Calculated properties

Q: What does DFT (PBEsol) give for PtCu<sub>4</sub>Ni<sub>2</sub> in P-1, No. 2?
A: The average volume per atom is 11.6 Å³/atom.

Q: What does hybrid DFT (HSE06) give for ZrSiGe in Pm, No. 6?
A: The DOS near E<sub>F</sub> (about ±0.4 eV) is 0.251 states/eV per atom and the ZrSi<sub>2</sub>–ZrGe<sub>2</sub> mixing energy (Cmcm endmembers as reference) is 15.40 meV atom⁻¹.

Q: What does DFT (r2SCAN) give for a Cu-for-Fe substitution in FeSi<sub>2</sub> in P4/mmm, No. 123 (substituted fraction x = 1/8)?
A: The DOS near E<sub>F</sub> (about ±0.4 eV) is 0.279 states/eV per atom, the spin polarization near the Fermi level is 44.62 %, the net spin magnetisation per cell is 2.436 μB and the maximum site-projected spin moment is 0.655 μB.

Task: estimate the PET-OMat-S (machine-learned potential) result for the (100) surface of Mg2CdZn2Se5 in I-4m2 (8.2 Å film).
Answer: specific surface energy 0.34 J/m^2

Task: estimate the MACE-MPA-0 (machine-learned potential) result for SrCo<sub>2</sub>PAs(1 0 0) surface in I4mm, No. 107 (d<sub>slab</sub> = 7.6 Å).
Answer: specific surface energy 1.17 J/m^2

Task: estimate the MACE-MPA-0 (machine-learned potential) result for Cs substituting for Ba in NaBa3RuO6 in R-3c (1 in 12) (remark: not the ground state).
Answer: substitution energy E<sub>sub</sub> 3.18 eV

Task: estimate the DFT (r2SCAN) result for Ti<sub>4</sub>MoIr<sub>3</sub> in I4/mmm, No. 139.
Answer: unit-cell parameter a 4.404 angstrom and lattice parameter c 12.32 angstrom

Task: estimate the GAM result for a slab model of the (010) surface of ScZrZn<sub>3</sub> (~13 Å thick, indexed on the ordered crystal's axes, outermost Sc replaced by Mg).
Answer: vacuum work function 3.57 eV

Task: estimate the MVS result for Ca<sub>2</sub>RhAl(11-20) surface in R3m, No. 160 (d<sub>slab</sub> = 6.3 Å).
Answer: theoretical bandgap 0.00 eV

Q: What does HISS give for SrTiO<sub>3</sub>(11-20) surface in R-3, No. 148 (d<sub>slab</sub> = 8.0 Å)?
A: The theoretical min. direct gap is 6.026 eV.
Experiment gives bulk SrTiO3 (cubic perovskite, Pm-3m) a smallest direct gap of 3.77 eV (single crystal, 300 K, spectroscopic ellipsometry).

Task: estimate the DFT (LDA) result for a Pb-for-In substitution in In<sub>2</sub>MnZr<sub>2</sub>S<sub>6</sub> in C2/m, No. 12 (substituted fraction x = 1/6) (remark: not the ground state).
Answer: net spin magnetisation per cell 14 μB and maximum site-projected spin moment 4.154 μB

Q: What does DFT (PBEsol) give for wurtzite LiBr(10-10) surface (d<sub>slab</sub> = 14.3 Å)?
A: The mean nearest-neighbour distance is 2.469 angstrom, the vertical distance between the film's topmost and bottommost nuclei is 12.16 angstrom and the closest atom–atom distance is 2.392 angstrom.

Task: estimate the vdW-DF3-opt2 result for the (110) surface of IrGaGe2 in Cmcm (10.7 Å film).
Answer: vacuum work function 4.65 eV

Task: estimate the hybrid DFT (HSE06) result for S substituting for Br (next to 1 Ca and 2 Pb) in a sheet of Ca2PbBr6 (1 in 18).
Answer: electron affinity χ 6.47 eV

Q: What does WC give for cubic Pt<sub>3</sub>Al?
A: The DOS near E<sub>F</sub> (about ±0.4 eV) is 0.586 states/eV per atom.

Task: estimate the DFT (r2SCAN) result for a Bi-for-Si substitution in Ba<sub>3</sub>SiO<sub>5</sub> in P-43m, No. 215 (substituted fraction x = 1/4).
Answer: net spin magnetisation per cell 1 μB and maximum site-projected spin moment 0.193 μB

Task: estimate the r2SCAN+SOC result for AlNbC<sub>2</sub>(10-10) surface in R-3m, No. 166 (d<sub>slab</sub> = 9.0 Å).
Answer: vacuum work function 4.46 eV

Task: estimate the DFT (PBEsol) result for a neutral Si-on-C antisite defect (site 3 of 5) in Sn<sub>4</sub>Si<sub>4</sub>C<sub>5</sub>Ge<sub>3</sub> in P1, No. 1 (32-atom cell, μ<sub>i</sub> = μ<sub>i</sub>(pure element)).
Answer: formation energy E<sub>f</sub> -1.30 eV

Task: estimate the hybrid DFT (HSE06) result for YbPb(1 0 1) surface in P4/mmm, No. 123 (d<sub>slab</sub> = 5.5 Å) (remark: doubtful: it includes the strain energy of another functional's geometry).
Answer: specific surface energy 0.54 J/m^2

Q: What does r2SCAN+rVV10 give for the (100) surface of BiInO3 in Pna21 (11.9 Å film)?
A: The theoretical min. direct gap is 2.847 eV.

Q: What does HISS give for LaH<sub>2</sub>Cl in R-3m, No. 166?
A: The theoretical min. direct gap is 3.966 eV and the hole effective mass (harmonic mean over directions) is 0.417 m₀.

Task: estimate the DFT (r2SCAN) result for MgZn<sub>3</sub>SSe<sub>3</sub>(0 1 0) surface in Cm, No. 8 (d<sub>slab</sub> = 6.0 Å).
Answer: electron affinity χ 3.23 eV

Q: What does r2SCAN-L give for Fe substituting for B in BN in F-43m (1 in 27)?
A: The net spin magnetisation per cell is 5 μB and the maximum site-projected spin moment is 3.624 μB.

Task: estimate the DFT (r2SCAN) result for Sn3PbSi2 in I-4m2.
Answer: average volume per atom 30.6 Å³/atom